Si4Ge3C (P-43m) | PET-MAD-S 1.6 (machine-learned potential) | volume per atom: 18.0 Å^3/atom
PdRu5GeSi5 (Pmm2), on the lattice of PdNi5GeSi5 | GGA-PBE | N(E) within ~0.4 eV of EF: 0.666 states/eV per atom
RhCd2 (P4/mmm) | MACE-MPA-0 (machine-learned potential) | bulk modulus K: 70 GPa
α-quartz silica (P3121) | BKS (force field) | volume per atom: 12.7 Å^3/atom; vs measured: volume = 12.58 Å³/atom (diffraction)
Lu2NiSiS6 (P4/mmm) | MACE-MPA-0 (machine-learned potential) | volume per atom: 18.6 Å^3/atom
CuAu-type In0.5Ga0.5As, biaxial ε∥ = +0.8%, (001) plane | CHGNet 0.3.0 (machine-learned potential) | volume per atom: 26.7 Å^3/atom
Ag2Au2PF (P4mm), at 10 GPa | r²SCAN | volume per atom: 15.7 Å^3/atom
In4GaAlN6 (P3m1) | PET-OMAD-S (machine-learned potential) | ΔEf: -0.28 eV/atom
GaAl2As3 (I-4m2), +2% biaxial strain in the (001) plane, other dimensions held | GW (G₀W₀@PBE) | calculated Eg (direct): 1.532 eV
simple cubic bismuth (Pm-3m) | GGA-PBEsol | bulk modulus K: 54 GPa; vs measured: Bi (R-3m): bulk modulus = 31.3 GPa (cast)
FeIrNi (Imm2) | MACE-MPA-0 (machine-learned potential) (remark: not the ground state) | bulk modulus K: 229 GPa
spinel LiV2O4, biaxial ε∥ = -1.5%, (001) plane | r²SCAN | N(E) within ~0.4 eV of EF: 0.329 states/eV per atom | near-EF spin polarization: 92.11 % | maximum site-projected spin moment: 1.423 Bohr magnetons | total energy per atom referenced to zero strain: 3.702 meV/atom | average of the two in-plane principal stresses (tension taken as positive): -3.664 GPa
Nb3W2Mo (P3m1), +1.6% [11-20] uniaxial strain | GGA-PBE | ⟨ε⊥⟩: -0.563 %
Mo3Ti (Pm-3n) | GGA-PBE | softest optical mode frequency at q = 0 (negative if unstable): 118.7 cm-1
FePt2Ni (P4/mmm) | GGA-PBEsol | volume per atom: 13.2 Å^3/atom
CdZn3S3Se (R3m) | GGA-PBEsol | elastic Debye temperature θD: 288.0 K
CuScO2 (copper scandium oxide) (Fm-3m), at 8 GPa | r²SCAN+D3(BJ) | theoretical density: 6.414 g/cc | ⟨dNN⟩: 2.277 Å | mean Sc-site bond distance (CN = 4): 2.277 Å
Tl (Fm-3m), +3% shear strain between [001] and [110] | WC | N(E) within ~0.2 eV of EF: 0.547 states/eV per atom | mean magnitude of the group velocity on the Fermi surface: 11.45 10⁵ m/s | total energy per atom referenced to zero strain: 0.311 meV/atom | τ: 0.210 GPa
MoCrO6 (Amm2), biaxial ε∥ = +0.75%, (001) plane | LAK | orientationally averaged effective hole mass (harmonic average): 1.531 m₀
MoSiC2 (P63mc) | PET-OMat-S (machine-learned potential) | modulus of rigidity (Hill average): 74.60 GPa | Hill Young's modulus EH: 198.9 GPa | c11: 299.7 GPa | c12: 162.9 GPa | c13: 114.0 GPa | c33: 415.1 GPa
hcp scandium | PET-MAD-S 1.6 (machine-learned potential) | c44: 34.94 GPa | Poisson's ratio (Hill): 0.208 | longitudinal acoustic velocity (polycrystalline average): 5.649 km/s | polycrystalline transverse sound velocity: 3.430 km/s | elastic Debye temperature θD: 384.7 K; vs measured: C44 = 27.7 GPa (hcp, single crystal, 298 K), Poisson's ratio = 0.269, longitudinal speed of sound = 5.57 km/s, transverse speed of sound = 3.07 km/s (polycrystal, transducer transit time), Debye temperature = 359 K (hex, low-temperature value)
HfTi2VO8 (Pm) | r²SCAN | maximum site-projected spin moment: 0.783 Bohr magnetons
K2PdC2 (P-3m1) | GGA-PBEsol | total (electronic + ionic) dielectric constant: 11.3
Sr2FeH6 (Fm-3m) | HSE | calculated Eg (direct): 3.794 eV
TlSe-type indium monotelluride, -2.25% [110] uniaxial strain | BLYP | total energy per atom referenced to zero strain: 1.347 meV/atom | axial stress under uniaxial loading (tensile positive): -0.448 GPa
Cd4SSe2Te (C2/m) | GGA-PBEsol | theoretical density: 7.005 g/cc | ⟨dNN⟩: 2.755 Å | cell parameter a: 13.32 Å | b: 3.967 Å | lattice constant c: 6.999 Å | interaxial angle β in the conventional cell: 100.4 deg
ordered In0.25Al0.75Sb (Amm2) | GGA-PBE | volume per atom: 31.8 Å^3/atom
SnMoSe4 (P-3m1) | optB88-vdW | calculated energy gap: 0.00 eV
NaLiNb2O6 (R3), (0001) plane strained biaxially by -3.6%, remaining dimensions unchanged | GGA-PBEsol | calculated energy gap: 3.25 eV
ScBiAl2O6 (P-3m1) | MACE-MPA-0 (machine-learned potential) | ΔEf: -2.73 eV/atom
Ge2Sc2S5, two-dimensional crystal | r²SCAN (remark: doubtful: it includes the strain energy of another functional's geometry) | ΔEf: -1.25 eV/atom
Sr2Cu3O5 (Immm), (100) plane strained biaxially by -3%, remaining dimensions unchanged | PBE+D3 | N(E) within ~0.2 eV of EF: 0.328 states/eV per atom